Simulation summary

PBEsol run on Au2In2PdSb (R3m) finished: formation energy = -0.15 eV per atom
PBEsol run on PbHgSeTe (P3m1) finished: formation energy = -0.16 eV per atom
PBEsol run on Ta₂W₃Ge (R-3m) finished: calculated energy band gap = 0.00 eV
r2SCAN run on Ag₂ZnGa₂ (P-3m1) finished: formation energy = 0.05 eV per atom
PBEsol run on BaSr (Pm-3m) finished: bulk resistivity at room temperature = 29.9 μΩ·cm
r2SCAN run on α-CdP₂, -1.5% uniaxial strain along [010] finished: frequency of the lowest Γ-point optical mode (negative values denote imaginary frequencies) = 57.79 cm-1, mean electronic dielectric constant ε_∞ = 8.774, static refractive index n(0) averaged over directions = 2.962; vs experiment: unstrained CdP2 (P43212): refractive index = 3.281 (single crystal, at 632.8 nm, along c, 293 K); unstrained CdP2 (tetragonal): electronic permittivity = 7.7 (single crystal, along c, 300 K, infrared reflectivity oscillator fit)
HSE06 run on KHBr₂ (R-3m), -3.6% uniaxial strain along [1-100] finished: unit cell dimension a = 5.076 Å, c lattice constant = 19.34 Å, density ρ = 2.246 g/cm3, average nearest-neighbor distance = 2.104 Å, d_min(Br–first shell) = 1.696 Å, largest Br–ligand distance in the first coordination shell = 1.696 Å
LDA run on TiCrSi₄C₆ (Pmm2) (remark: doubtful) finished: volume per atom = 10.6 Å^3/atom
HSE06 run on Ca2Pd3Ag (R-3m) finished: frequency of the lowest Γ-point optical mode (negative values denote imaginary frequencies) = 47.96 cm-1
PBEsol run on Y2Ge2O7 (C2/m) finished: formation energy = -2.67 eV per atom
r2SCAN run on LaCo₂BGe (I4mm) finished: bulk resistivity at room temperature = 34.5 μΩ·cm
PBEsol+D3(BJ) run on CsPbGaCl₆ (P312) finished: formation energy = -1.44 eV per atom
r2SCAN+D3(BJ)-ATM run on Cs4Au2PBi (Amm2) finished: mean electronic dielectric constant ε_∞ = 6.516, static refractive index n(0) averaged over directions = 2.553
r2SCAN run on WCu₂Al (P4mm) finished: (ρλ)_ab = 10.83 10⁻¹⁶ Ω m², c-axis resistivity–mean free path product = 16.90 10⁻¹⁶ Ω m²
MACE-MPA-0 (machine-learned potential) run on Ba₂NbSnO₆ (P4/mmm) (remark: without LO-TO splitting) finished: ω_max(Γ) = 497 cm-1
SCAN run on CSi₃ (P-4m2) finished: density of states within about 0.2 eV of the Fermi energy = 0.083 states/eV per atom